Calculated properties

hexagonal Ba₅CdGe₃ (P6₃/mcm, no. 193) was studied in r2SCAN, where its formation energy equals -0.45 eV/atom.
trigonal CsCu₃S₂ (P3̄m1, no. 164) was studied in r2SCAN, where its electronic permittivity by r2SCAN equals 5.01.
trigonal Cs₂AgCrCl₆ (P3̄m1, no. 164) was studied in r2SCAN+rVV10, where its largest atomic moment equals 2.72 μB, its magnetisation equals 0.00 T and its lead of parallel spins over the best other order equals -1 meV per magnetic atom.
monoclinic Ca₂FeCrO₆ (P2₁/c, no. 14) was studied in r2SCAN+U, where its largest atomic moment equals 3.88 μB, its magnetisation equals 0.00 T and its lead of parallel spins over the best other order equals -32 meV per magnetic atom.
Within r2SCAN fit to orders, mean field, tetragonal Mn₂TlSbTe (I4mm, no. 107) (transition: Néel) is found to have a mean-field Néel temperature by the fit to orders of 1000 K.
Within r2SCAN, monoclinic LiNiB (P2₁/c, no. 14) is found to have a formation energy of -0.35 eV/atom.
tetragonal YCo₄Ge₂ (P4₂/mnm, no. 136) was studied in PBEsol, where its formation energy equals -0.45 eV/atom.
tetragonal Mn₂TlAs₂ (I4/mmm, no. 139) was studied in r2SCAN, where its largest atomic moment equals 3.80 μB, its magnetisation equals 0.00 T, its size of the spin polarisation at Fermi level equals 0.0 % and its lead of parallel spins over the best other order equals -211.1 meV per magnetic atom.
Cs2PdBr2Cl3 (I4/mmm) was studied in HSEsol, where its volume equals 33.9 Å³/atom.
orthorhombic YNiSi₂ (Cmcm, no. 63) was studied in r2SCAN, where its density equals 5.19 g/cm³, its cohesive energy equals 5.34 eV/atom and its states at Fermi level equals 0.47 per eV per atom.
Na2HgO2 (I4/mmm) was studied in r2SCAN, where its volume equals 15.2 Å³/atom. As measured, Na2HgO2 (I4/mmm) has a volume of 15.58 Å³/atom (diffraction).
Ni10H (P4/m) was studied in r2SCAN, where its formation energy equals 0.02 eV/atom.
tetragonal Ti₄TaSi₃ (I4/mcm, no. 140) was studied in r2SCAN, where its largest atomic moment equals 0.17 μB, its magnetisation equals 0.09 T, its size of the spin polarisation at Fermi level equals 6 % and its lead of parallel spins over the best other order equals 1 meV per magnetic atom.
orthorhombic ReAsTe (Pmn2₁, no. 31) (spin-unpolarized) was studied in r2SCAN, where its volume equals 20.1 Å³/atom.
LuBiO3 (R3c) was studied in r2SCAN+rVV10, where its strongest infrared line equals 226 cm⁻¹, its strength of the strongest infrared line equals 2076 km/mol per formula unit, its strength per volume of all the infrared lines equals 66.52 km/mol per Å³, its share of the strongest infrared line in the strength of all equals 42 % and its highest vibration at Γ, without the longitudinal shift equals 636 cm⁻¹.
orthorhombic KV₂O₄ (Pmmn, no. 59) was studied in r2SCAN, where its formation energy equals -2.54 eV/atom.
Within HSE06, orthorhombic TlInF₄ (Pmma, no. 51) is found to have a magnetic moment of 0.00 μB/atom.
Within r2SCAN, cubic MgInAlF₆ (F4̄3m, no. 216) is found to have a magnetic moment of 0.00 μB/atom.
Within HSE06, BaIn2SiS6 (P1) is found to have a calculated band gap of 3.43 eV.
monoclinic Cs₂Zn₃S₄ (C2/c, no. 15) was studied in HSE06, where its formation energy equals -1.07 eV/atom.
Within r2SCAN, hexagonal GdNi₃Sn₂ (P6/mmm, no. 191) is found to have a volume of 17.5 Å³/atom.
monoclinic KCuHfSe₃ (P2₁/m, no. 11) was studied in r2SCAN+rVV10, where its energy to give off solid Se equals 1.37 eV per Se atom and its mass that the first step gives off as Se equals 5.1 %.
Within r2SCAN, hexagonal LiNi₃SiB (P6/mmm, no. 191) is found to have a volume of 11.3 Å³/atom.
K2AgAuI6 (C2/m) was studied in HSE06, where its calculated band gap equals 1.14 eV.